DFT results

crystal & space group & system & method & remark & result & experiment \\
\hline
CoPd2Se4 & C2/m & - & PET-OMat-S (machine-learned potential) & - & volume 18.3 Å³ per atom & - \\
Ag2CdGeSeTe3 & Cm & (010) surface, 4.4 Å film & HSE06 & - & calculated band gap 2.08 eV & - \\
monoclinic KNaLi$_{2}$Ti$_{2}$Cr$_{2}$Se$_{8}$ & No. 12 & - & HSE06 & - & net magnetic moment 0.50 μB per atom & - \\
KO$_{8}$S$_{2}$V & R$\bar{3}$, No. 148 & neutral interstitial sulfur, 36-atom supercell, elemental reference states & PBEsol & - & formation energy 2.98 eV & - \\
In$_{4}$Rh$_{3}$ & R$\bar{3}$m, No. 166 & - & r²SCAN+SOC & - & volume 18.3 Å³ per atom & - \\
AgSSe$_{2}$SrY & Cmcm, No. 63 & - & HSE06 & - & volume 24.6 Å³ per atom & - \\
AlAuHf & P$\bar{6}$2m, No. 189 & - & PBEsol & - & lowest optical phonon at the zone centre (negative if imaginary) 74.49 cm⁻¹ & - \\
potassium manganate(VII) & Pnma & (001) face, 7.4 Å film & LDA+U & - & electron affinity 5.41 eV & - \\
ordered Hf$_{0.8}$Zr$_{0.2}$S$_{0.8}$Se$_{1.2}$ & - & antimony dopant on a selenium site (site 4 of 6) in a sheet, doped with 16.7% antimony & HSE06 & doubtful & work function 5.72 eV & - \\
Cs$_{2}$F$_{6}$Pt(11$\bar{2}$0) surface & P$\bar{3}$m1, No. 164 & d$_{slab}$ = 9.3 Å & LDA & - & electron affinity 4.45 eV & - \\
B$_{2}$FeTa$_{2}$ & P4/mbm, No. 127 & neutral antisite tantalum on the iron sublattice, calculated in a cell of 30 atoms & HSE06 & - & density of states within about 0.4 eV of the Fermi level 0.210 states/eV per atom; spin polarisation near the Fermi level -0.87 %; net spin moment of the cell 11.69 μB; largest spin moment on one atom 2.710 μB & - \\
Cd2Zn3Te5 & Cm & neutral H interstitial, 30-atom cell & PBEsol+D3(BJ) & doubtful: differences from other cells or methods may come from unequal k-meshes, smearings or other settings & largest spin moment on one atom 0.134 μB & - \\
Mg3N2 & Ia-3 & - & GW (G0W0 from r²SCAN) & - & calculated widest gap near the Fermi level 2.870 eV; calculated gap between filled and empty levels 2.870 eV & band gap 2.8 eV \\
GaNi$_{2}$Y & R$\bar{3}$m, No. 166 & - & MACE-MPA-0 (machine-learned potential) & - & elastic constant C44 36.43 GPa; Poisson's ratio (Hill average) 0.309; longitudinal speed of sound in a polycrystal 4.742 km/s; transverse speed of sound in a polycrystal 2.494 km/s; elastic Debye temperature 322.2 K & - \\
La$_{4}$O$_{12}$Ti$_{3}$ & R$\bar{3}$, No. 148 & indium dopant on a titanium site (site 2 of 2), substitution level 1/6 & vdW-DF-cx & - & net spin moment of the cell 1 μB; largest spin moment on one atom 0.249 μB & - \\
Te2As2Se & R-3m & sheet, 3 layers & mTASK & - & electron affinity 3.52 eV & - \\